Computed values

Crystal, Space group, observed, Method, Remark, ω_max(Γ) [cm^-1]
tetragonal BiOCl, P4/nmm, -, HSE06, without LO-TO splitting, 508
cubic ZrBaO3, Pm-3m, "highest zone-centre phonon 516 cm⁻¹ (cubic perovskite, single crystal, infrared reflectivity with Kramers-Kronig analysis)", MS2, without LO-TO splitting, 495
ilmenite NiTiO3, R-3, "highest zone-centre phonon 705 cm⁻¹ (powder, Raman spectroscopy)", BLYP, without LO-TO splitting, 639
zinc-blende CdTe, F-43m, highest zone-centre phonon 141 cm⁻¹ (Raman scattering), PBE0, without LO-TO splitting, 136
O3-CoLiO2, -, "highest zone-centre phonon 595 cm⁻¹ (rhombohedral layered, Raman spectroscopy)", "PET-OMAD, harmonic, on a structure that the potential relaxed and DFT didn't", without LO-TO splitting, 594
CdSiP2, I-42d, -, LAK, without LO-TO splitting, 474
rutile MgF2, P42/mnm, "highest zone-centre phonon 511.2 cm⁻¹ (rutile, single crystal, 300 K, Raman spectroscopy)", AM05, without LO-TO splitting, 492
wakefieldite (VYO4), -, highest zone-centre phonon 892 cm⁻¹ (Raman scattering), MS2, without LO-TO splitting, 908
zircon-type VNdO4, -, highest zone-centre phonon 871 cm⁻¹ (Raman), HSE06+D3, without LO-TO splitting, 939
Ti3GeC2, P63/mmc, "highest zone-centre phonon 664 cm⁻¹ (highest Raman-active mode, A1g, Raman spectroscopy)", rev-vdW-DF2, without LO-TO splitting, 667
Sn4As3, R-3m, "Sn4As3 (R3m): highest zone-centre phonon 178 cm⁻¹ (single crystal, polarized Raman)", RPBE, without LO-TO splitting, 159
NaI, Fm-3m, "NaI (Fm-3m): highest zone-centre phonon 115 cm⁻¹ (film, far-infrared transmission)", optB86b-vdW, without LO-TO splitting, 121
hexagonal CuS, -, "CuS (P63/mmc): highest zone-centre phonon 475 cm⁻¹ (film, Raman spectroscopy)", r2SCAN, without LO-TO splitting, 450
matlockite-type BiOI, -, -, RPBE, it relaxed far from the starting structure; without LO-TO splitting, 433
zircon VLuO4, -, highest zone-centre phonon 899 cm⁻¹ (Raman), r²SCAN+D3, without LO-TO splitting, 929
Nb6K4O17, Pna21, -, "PET-MAD, harmonic, on a structure that the potential relaxed and DFT didn't", without LO-TO splitting, 907